crystal, symmetry, system, functional, remark, result, observed
delafossite AgInO2, R-3m, -, GLLB-SC, -, reciprocal of the direction-averaged inverse hole effective mass 1.438 m_e, -
tetragonal FeGe2, P4/mmm, spins antiparallel between neighbouring (100) planes, DFT (r2SCAN), -, mean atomic volume 14.7 A^3/atom, -
triclinic C10HgMn2O10, P-1, -, r²SCAN+rVV10, doubtful, electron effective mass m* 3.68 m_e, -
tetragonal Rb2In2PbSn, P4mm, -, DFT (LDA), -, theoretical Eg 0.00 eV, -
tetragonal Au2WS4, I-42m, -, DFT (LDA), -, C13 24.28 GPa; C33 38.26 GPa; C44 21.66 GPa; polycrystalline Poisson's ratio ν (Hill average) 0.251, -
orthorhombic Cs2Rh2NiS4, Cmme, -1.6% isotropic strain within the (001) plane, hybrid DFT (HSE06), -, "theoretical direct gap Eg,dir 0.668 eV", -
rutile VO2, P4_2/mnm, "+1.5% strain along [110], no Poisson relaxation", DFT (r2SCAN), -, net magnetization 0.33 μB/atom, -
Cu2ZnGeSe4, Pmn21, -1.6% biaxial strain in the (100) plane, DFT (PBEsol), -, mean atomic volume 21.1 A^3/atom, unstrained Cu2ZnGeSe4 (I-42m): volume = 21.73 Å³/atom (diffraction)
BaBiSe2F, P4/nmm, -, DFT (PBEsol), -, mean atomic volume 26.4 A^3/atom, -
monoclinic Mg4CdZnS6, P2/m, pressurized to 4 GPa, DFT (PBEsol), -, electron effective mass m* 0.31 m_e, -
triclinic SnPbCd2Br4I4, P-1, +0.75% isotropic strain within the (100) plane, r²SCAN+rVV10+SOC, -, theoretical Eg 2.24 eV, -
C22H2F10O2S3, P-1, -, HISS, -, "theoretical direct gap Eg,dir 2.753 eV", -
rhombohedral Ca4RuO6, R-3c, "-2.4% strain along [0001], no Poisson relaxation", DFT (r2SCAN), -, ⟨dNN⟩ 2.131 angstrom; min. O–1NN distance 2.008 angstrom; longest O bond length in the first coordination shell 2.008 angstrom, -
Nb5W4Co, P4/mmm, -, DFT (r2SCAN), not the ground state; doubtful, density of states N(E) averaged over approximately EF ± 0.2 eV 0.716 states/eV per atom; Hill-averaged shear modulus GH 69.51 GPa; isotropic Young's modulus in the Voigt–Reuss–Hill (VRH) scheme 189.8 GPa; C11 383.0 GPa; C12 170.2 GPa; C13 159.4 GPa, -
rhombohedral SrGe2P2, R-3m, -, rev-vdW-DF2, -, heat of formation -0.47 eV/atom, -
orthorhombic CsUTiTe5, Pmma, +2.4% biaxial (001) strain at constant perpendicular cell length, DFT (PBEsol), -, net magnetization 0.24 μB/atom, -
In6GaP2Sb5, R3m, -, DFT (r2SCAN), -, mean atomic volume 31.6 A^3/atom, -
trigonal TiMoTaC3, P3m1, -, MACE-MPA-0 (machine-learned potential), -, heat of formation -0.52 eV/atom, -
tetragonal FeRu6Sb, P4/mmm, -, PET-OMat-S (machine-learned potential), -, bulk elastic modulus 208 GPa, -
ZnGe2O5, C2/c, -, DFT (PBEsol), doubtful, reciprocal of the direction-averaged inverse hole effective mass 2.389 m_e, -
rhombohedral Hf2MnNi3, R-3m, tetrahedral spin order, DFT (PBEsol), -, ⟨dNN⟩ 2.560 angstrom, -
FeSi, Pm-3m, "-1.5% uniaxial strain along [001], other dimensions held", DFT (PBEsol), doubtful, average electron speed at the Fermi level 1.698 10⁵ m/s, -
cubic KVCl6, F-43m, [111] axis strained uniaxially by -2%, hybrid DFT (HSE06), -, "theoretical direct gap Eg,dir 1.999 eV; E_strained − E_unstrained 0.330 meV atom⁻¹; stress along the uniaxial loading direction (positive for tension) -0.159 GPa", -
tetragonal TaPdHg2, P4/mmm, constrained to the ZrPdHg2 lattice, DFT (PBEsol), -, density of states N(E) averaged over approximately EF ± 0.2 eV 1.065 states/eV per atom, -